At the bond-order (force field) level, 2H-gallium(III) arsenide (at 2 gigapascals) shows a V/N of 22.1 Å3/atom. Experimentally, GaAs (F-43m) at ambient pressure has a volume of 22.59 Å³/atom (diffraction). At the PET-OMat-S (machine-learned potential) level, WMoN2 (P-3m1) shows a V/N of 10.1 Å3/atom. According to rev-vdW-DF2, Mn3GeO4 (Cm, No. 8) has a V/N of 11.5 Å3/atom. At the PBE level, Zr2HfN3 (P21/m, No. 11) (under uniaxial strain of +1% in the [100] direction) shows a V/N of 12.0 Å3/atom. According to MACE-MPA-0 (machine-learned potential), GaLa2BO6 (Fm-3m, No. 225) has a V/N of 10.7 Å3/atom. According to PBEsol, Li3AgH8N4 (I-4, No. 82) (ε_biax = +1.5% in the (001) plane) has a V/N of 8.4 Å3/atom. At the PET-MAD-S 1.6 (machine-learned potential) level, Sn2GeSeTe2 (P3m1, No. 156) shows a V/N of 29.9 Å3/atom. At the LDA level, wurtzite GaP (P63mc) shows a V/N of 19.7 Å3/atom. In experiments on GaP (F-43m), the volume is 20.24 Å³/atom (diffraction). According to PBE, PbSiGe2 (P-4m2, No. 115) (P-4m2-ordered) has a V/N of 27.1 Å3/atom. At the PBE level, PdBa4O6 (R-3c, No. 167) (ε_biax = +0.8% in the (10-10) plane) shows a V/N of 17.9 Å3/atom. According to r²SCAN+SOC, Tc2ThSi2 (I4/mmm, No. 139) (ε_biax = -0.8% in the (001) plane) has a V/N of 17.7 Å3/atom. According to PBE, BiLiS2 (P4/mmm, No. 123) has a V/N of 21.9 Å3/atom. According to SevenNet-0 (machine-learned potential), Ba2H3NO6 (P-62m, No. 189) has a V/N of 13.8 Å3/atom. Experiment gives it a volume of 13.09 Å³/atom (150 K, diffraction). According to PET-MAD-S 1.6 (machine-learned potential), sodium orthostannate (Na4SnO4) (P-1, No. 2) (under uniaxial strain of -3% in the [001] direction) has a V/N of 14.7 Å3/atom. As measured, unstrained Na4SnO4 (P-1) has a volume of 15.05 Å³/atom (293 K, diffraction). According to r2SCAN, beta-zirconium has a V/N of 22.9 Å3/atom. In the lab, Zr (Im-3m) shows a volume of 23.72 Å³/atom (diffraction). According to PET-OMAD-S (machine-learned potential), PtMo (P4/mmm, No. 123) has a V/N of 14.9 Å3/atom. According to PBE+U, NaCaMnF6 (C2/c) has a V/N of 14.2 Å3/atom. According to SevenNet-0 (machine-learned potential), Ni7PtGe7Si (Cm, No. 8) (ε_biax = +1.6% in the (001) plane) has a V/N of 14.0 Å3/atom. According to r2SCAN, TiLiO2 (R3m, No. 160) has a V/N of 9.3 Å3/atom. At the GFN1-xTB (tight binding) level, Al2Ga4P5As (Cm, No. 8) shows a V/N of 22.2 Å3/atom. According to SevenNet-l3i5 (machine-learned potential), BaPb2Sn3O9 (P4/mmm) (+3% uniaxial strain along [110]) has a V/N of 14.5 Å3/atom. According to rVV10, stannous oxide (SnO) (Pmn21, No. 31) has a V/N of 19.7 Å3/atom. In the lab, SnO (P4/nmm) shows a volume of 17.48 Å³/atom (diffraction). At the PBEsol level, CoPdOTe (R3m, No. 160) shows a V/N of 15.6 Å3/atom. At the r2SCAN level, Mg4As2S (P-6m2, No. 187) shows a V/N of 26.0 Å3/atom.